Calculated properties

Task: estimate the rVV10 result for Ge$_{2}$As$_{2}$S$_{2}$Te$_{3}$ (R3m, No. 160).
Answer: calculated lowest direct bandgap 0.412 eV

Task: estimate the QSGW result for wurtzite BP (P6$_{3}$mc, No. 186) (-3.6% strain along the [0001] axis, no transverse cell relaxation).
Answer: calculated lowest direct bandgap 3.758 eV
Experimentally, BP (F-43m) has a smallest direct gap of 4.25 eV (film, photo- and electroreflectance).

Task: estimate the PBEsol+U result for TiGeO4 (Cmmm) (+0.75% uniaxial strain along [001]).
Answer: calculated lowest direct bandgap 1.494 eV

Q: What does r2SCAN+D3(BJ)-ATM give for KI$_{2}$ (R$\bar{3}$m, No. 166)?
A: The calculated lowest direct bandgap is 1.698 eV.